Computed values

formula, symmetry, system, functional, remark, result, experiment
InGaSe3, Cmc21, "sheet, 1 layer", rVV10, -, electron affinity 5.1 eV, -
hexagonal Hf6NiPd5Ga6, "P-6, hexagonal", close dopant pair, HSE06, -, D(E) averaged from about 0.4 eV below to about 0.4 eV above E_F 0.256 states/eV per atom, -
RhNi3Se8, P-3m1, "sheet, 2 layers", LDA, -, D(E) averaged from about 0.2 eV below to about 0.2 eV above E_F 0.360 states/eV per atom, -
La3Ta2N6, -, "(101) surface slab, ca. 12 Å thick, outermost tantalum exchanged for vanadium", HSE06, -, D(E) averaged from about 0.2 eV below to about 0.2 eV above E_F 0.159 states/eV per atom, -
monoclinic BaAs3, "P21/c, monoclinic", -, HSE06, -, calculated E_g^dir 1.842 eV, -
monoclinic pentavanadium octasulfide, "C2/m, monoclinic", "Mn dopant on a vanadium site (Mn(V)) (site 3 of 3), 1 out of 10", MACE-MPA-0 (machine-learned potential), -, energy of substitution 1.0 eV, -
orthorhombic Y3GeTe2, "Immm, orthorhombic", "(100) face, film thickness 6.3 Å", HISS, -, calculated E_gap 0.0 eV, -
Zr2Pt3Se10, C2/m, "sheet, 1 layer", r2SCAN+D3(BJ), -, direction-averaged hole mass m_h (harmonic mean) 0.832 m_0, -
rhombohedral aluminum chloride, "R-3, rhombohedral", "neutral Cl vacancy (V(Cl)), Al-rich limit, 32-atom supercell", HSE06+D3(BJ), doubtful: it includes the strain energy of another functional's geometry, formation energy 2.1 eV, -
rhombohedral As8Se3, "R-3m, rhombohedral", "Cl dopant on a Se site (Cl(Se)) (6-fold site), 1 out of 12", rVV10, -, a 3.861 Å; lattice parameter c 61.42 Å; average nearest-neighbor distance at the 6-coordinate dopant site 2.929 Å; lattice volume change on a per-atom basis 0.463 %, -
wurtzite aluminum nitride, "P63mc, hexagonal", "Se dopant on a N site (Se(N)), 1 out of 24", r2SCAN, doubtful, energy of substitution 6.6 eV, -
tetragonal TaZnAl2, "P4/mmm, tetragonal", "neutral Ta antisite on the Zn site (Ta(Zn)), vs. pure elements, 32 atoms/cell", HSE06, doubtful: it includes the strain energy of another functional's geometry, formation energy -0.1 eV, -
ScInS2, -, "(11-20) surface slab, ~7 Å thick, indexed on the ordered crystal's axes, outermost S replaced by O", r2SCAN, -, ionisation energy 4.6 eV, -
tetragonal TiVSn, "I4/mmm, tetragonal", -, PBEsol, -, cell volume per atom 17 A^3/atom, -
Y3Ru3Zn8, C2/m, "Au substituting for Ru (8-fold site), 1 in 6", PBEsol, -, energy of substitution -0.1 eV, -
monoclinic ordered In0.25Al0.75P0.5As0.5, "Cm, monoclinic", "Sb dopant on a P site (Sb(P)) (next to 3 Al and 1 In), 1 out of 8", PBEsol, doubtful: it relaxed to a cell whose proportions differ from the given one's by over 8%, energy of substitution 1.0 eV, -
Ni2GeO4, Fd-3m, "Zr substituting for Ni, 1 in 8", r2SCAN, -, a 8.345 Å; average nearest-neighbor distance at the 6-coordinate dopant site 2.116 Å; lattice volume change on a per-atom basis 4.554 %, -
tetragonal Mg2AgAlSe4, "I-42m, tetragonal", -, HSE06, -, cell volume per atom 26 A^3/atom, -
tetragonal ordered Mg0.5Zn0.5Hf0.5Zr0.5, "P4mm, tetragonal", -, PBEsol, -, cell volume per atom 20 A^3/atom, -
TiSnS4, P2221, -, DD-RSH-CAM, -, calculated largest E_g near the Fermi energy 3.039 eV; calculated E_LUMO − E_HOMO 3.039 eV, -
β-magnesium molybdate, -, "Ag dopant on a Mo site (Ag(Mo)) (site 1 of 2), 1 out of 4", HSE06, -, calculated largest E_g near the Fermi energy 1.591 eV; calculated E_LUMO − E_HOMO 1.591 eV; total spin magnetic moment of the cell 3 μB; largest atomic spin magnetic moment 0.841 μB, "undoped MgMoO4 (C2/m): band gap = 4.97 eV (single crystal, optical absorption edge)"
monoclinic Y2Zn5Si, "P21/m, monoclinic", "Cu dopant on a Zn site (Cu(Zn)) (3-fold site), 1 out of 20", r2SCAN, -, a 4.244 Å; b lattice parameter 8.665 Å; lattice parameter c 8.105 Å; average nearest-neighbor distance at the 3-coordinate dopant site 2.427 Å; lattice volume change on a per-atom basis -0.396 %, -
triclinic indium sulfide, "P1, triclinic", -, HSE06+D3(BJ), -, calculated largest E_g near the Fermi energy 1.844 eV; calculated E_LUMO − E_HOMO 1.844 eV, In2S3 (I41/amd): band gap = 2.1 eV
rhombohedral Na2TiTeO6, "R-3, rhombohedral", "neutral Ti antisite on the Te site (Ti(Te)), supercell of 40 atoms", r2SCAN+rVV10, doubtful, total spin magnetic moment of the cell 2 μB, -